First-principles data

Crystal; Symmetry; Case; Theory; Remark; Result; experiment
tetragonal NaAg4F5; I4/m; -; r2SCAN+rVV10; -; bulk modulus 74 GPa; -
hexagonal CaRh3B2 (10-11) surface; P6/mmm; -; r2SCAN; -; surface energy 1.85 J/m²; -
orthorhombic PrThCo4; Pmmm; -; r2SCAN; 4f moments left out; net magnetic moment 0.00 μB per atom; -
Cs16OF15; R-3m; -; HSE06; -; theoretical band gap 3.48 eV; -
orthorhombic Sr4As3; Pbam; -; r2SCAN+rVV10; -; net magnetic moment 0.00 μB per atom; -
In7VSe20; P1; -; r2SCAN+rVV10; -; "density 5.15 g/cm³; energy above competing phases 64 meV/atom; cohesive energy 3.22 eV/atom"; -
monoclinic ZnRuO4; P2/c; temperature: 1200; PET-OMat, by classical dynamics; -; mean linear thermal expansion from 300 K to 1200 K in dynamics under a universal potential 19.0 10⁻⁶/K; -
triclinic Zn12ZrGe5O24; P1; -; r2SCANh; -; net magnetic moment 0.00 μB per atom; -
hexagonal HfTi2 (11-21) surface; P6/mmm; -; r2SCAN; -; work function 3.45 eV; -
Ba8PbNi7F32; P1; -; r2SCAN+U; -; "density 5.28 g/cm³; energy above competing phases 28 meV/atom"; -
hexagonal ZnHf4N3; P63/mmc; -; PBEsol; -; bulk modulus 200 GPa; -
trigonal BaMgO2 (11-21) surface; P3121; -; r2SCAN; -; surface energy 1.09 J/m²; -
tetragonal Ti4NiAg; P4/mmm; -; r2SCAN; the magnetic order is undecided; net magnetic moment 0.00 μB per atom; -
CuCdGaS3; P-4; -; the study of doping limits (r2SCAN, against HSE06's band edges); -; "p-type doping limit above the valence-band top 0.33 eV; n-type doping limit below the conduction-band bottom 0.35 eV; higher doping limit 0.35 eV"; -
tetragonal MnFe2Ga3 (103) surface; P4/mmm; slab: large; r2SCAN; -; "adsorption energy of H by r2SCAN -0.39 eV; adsorption energy of O by r2SCAN -0.56 eV; adsorption energy of H less that of O by r2SCAN 0.17 eV"; -
cubic ZrTaTc2 (211) surface; Fm-3m; -; r2SCAN; -; work function 3.81 eV; -
tetragonal Sc5Bi4Se; I4/m; -; r2SCAN+rVV10; -; net magnetic moment 0.00 μB per atom; -
hexagonal YV6Sn6; P6/mmm; -; r2SCAN; -; "density 7.67 g/cm³; energy above competing phases 8 meV/atom; cohesive energy 4.24 eV/atom; states at Fermi level 0.31 per eV per atom"; -
orthorhombic BaAg2SnS4; I222; -; r2SCAN; -; "density 4.90 g/cm³; energy above competing phases -45 meV/atom; cohesive energy 3.77 eV/atom"; density = 4.994 g/cm³ (orthorhombic, directly measured density)
cubic Fe15Ir; Pm-3m; hydrogen in an interstitial position (H_i); r2SCAN; -; "binding energy of one added H atom -0.10 eV; volume that one added H atom takes up 2.0 Å³"; -
ZrSn2F8; C2/m; (20-1) surface; r2SCAN+rVV10; -; surface energy 0.21 J/m²; -
hexagonal DyZnGa; P63/mmc; -; the Hubbard-I limit (on PBEsol, with multiplets scaled to measurement); -; "f ion's valence in the Hubbard-I limit 3; energy to bring an electron from the filled bands into the f shell, in the Hubbard-I limit 2.3 eV"; -
hcp Hf; P63/mmc; (10-13) surface; r2SCAN; -; surface energy 2.09 J/m²; -
hexagonal Sc5Ge3N (10-12) surface; P63/mcm; -; r2SCAN; -; work function 3.92 eV; -